DFT results

crystal & symmetry & case & functional & remark & result & measured \\
\hline
chalcopyrite MgSiN$_{2}$ & - & - & PBEsol & - & static dielectric constant 9.1 & MgSiN2 (Pna21): static permittivity = 10 (powder) \\
Co2NiCu2Al5 & P4mm & +1.5% biaxial strain in the (001) plane & LDA (VWN) & - & near-Fermi-level density of states (DOS, window half-width ≈ 0.2 eV) 0.501 states/eV per atom; largest atomic spin magnetic moment 0.000 μ_B & - \\
titanium hydride Ti$_{4}$H$_{5}$ & P$\bar{4}$2m, no. 111 & ε$_{biax}$ = +3% in the (001) plane & PBE & - & near-Fermi-level density of states (DOS, window half-width ≈ 0.2 eV) 0.620 states/eV per atom; energy difference ΔE with respect to the unstrained lattice 6.363 meV/atom; direction-averaged in-plane stress σ$_{ip}$ (positive for tension) 3.537 GPa & - \\
TaW3GeSi7 & Cm & +1.5% uniaxial strain along [010] & PBE & doubtful: the average over energy may be far from the value at the Fermi level itself, and can even change the other way & near-Fermi-level density of states (DOS, window half-width ≈ 0.4 eV) 0.219 states/eV per atom & - \\
indium sulfide InS & R3m, no. 160 & - & PBE+D3(BJ) & - & calculated minimum vertical band gap 0.725 eV & InS (orthorhombic, Pnnm): smallest direct gap = 2.58 eV (single crystal, 10 K, optical absorption) \\
bismuth aluminum oxide BiAlO$_{3}$ & R3m, no. 160 & ε$_{biax}$ = +3% in the (0001) plane & mBJ & - & hole effective mass (harmonic mean over directions) 1.545 m₀ & - \\
ZrOTe & F-43m & - & r2SCAN & - & volume per atom 21.5 Å3/atom & - \\
manganese ruthenium platinum oxide Mn$_{6}$RuPtO$_{2}$ & P4/mmm, no. 123 & - & PBEsol & - & calculated band gap E$_{g}$ 0.00 eV & - \\